According to GGA-PBE, a monoclinic YSc4N5(100) slab [C2/m, No. 12] (4.7 Å film) has a work function of 3.8 eV.

At the LDA level, a neutral Co-on-Ti antisite in Ti4Co7Ge6 [Im-3m] (34-atom cell) shows a density of states within about 0.4 eV of the Fermi level of 0.697 states/eV per atom, a spin polarisation near the Fermi level of -5.36 %, a net spin moment of the cell of 1.252 μB and a largest spin moment on one atom of 0.841 μB.

According to r²SCAN+D4, the (001) surface of CsI [Fm-3m] (7.8 Å film) has a calculated smallest direct gap of 4.603 eV. In the lab, bulk CsI (Pm-3m) shows a band gap of 6.2 eV.

At the GGA-PBEsol level, a neutral Fe-on-Ga antisite in MnFeCoGa [F-43m] (32-atom cell) (remark: doubtful) shows a density of states within about 0.4 eV of the Fermi level of 0.855 states/eV per atom, a spin polarisation near the Fermi level of 63.30 %, a net spin moment of the cell of 29.11 μB and a largest spin moment on one atom of 2.771 μB.

According to GGA-PBEsol, a monoclinic Sn4Ge3(001) slab [C2/m, No. 12] (6.1 Å film) has a surface energy of 0.4 J/m2.

According to GGA-PBEsol, Ga incorporated on the Cd sublattice (Ga_Cd) in tetragonal KCdSb [P4/nmm, No. 129] (1 in 8) has a lattice constant a of 4.807 Å, a lattice constant c of 8.095 Å, a mean distance from the doped site to its 4 nearest neighbours of 2.857 Å and a change in volume per atom of 0.091 %.

At the r²SCAN+rVV10 level, a monoclinic GaAlS3(010) slab [Cc, No. 9] (12.8 Å film) shows an ionization energy of 6.7 eV.

At the GGA-PBE level, a neutral N vacancy in GeSi2N4 [I-42d] (28-atom cell) (remark: doubtful: the moment doesn't fit the electron count, so bands are partly filled on this k-mesh) shows a calculated widest gap near the Fermi level of 1.097 eV and a calculated gap between filled and empty levels of 0.000 eV.

According to RPBE, a monoclinic TiTaGeSi3(100) slab [C2, No. 5] (8.5 Å film) has a calculated band gap of 0.0 eV.

According to PBE+D3, Sb incorporated on the S sublattice (Sb_S) in rhombohedral Zn2SSe [R3m, No. 160] (1 in 7) has a calculated widest gap near the Fermi level of 1.014 eV and a calculated gap between filled and empty levels of 0.105 eV.

According to GGA-PBE, a tetragonal CaBe2Ge2(100) slab [P4/nmm, No. 129] (6.1 Å film) has a surface energy of 0.9 J/m2.

At the HSE06@PBE level, the (111) surface of Mg2Si [Fm-3m] (11.0 Å film) shows a calculated band gap of 1.0 eV. Measurements on bulk Mg2Si (antifluorite, Fm-3m) find a band gap of 0.78 eV.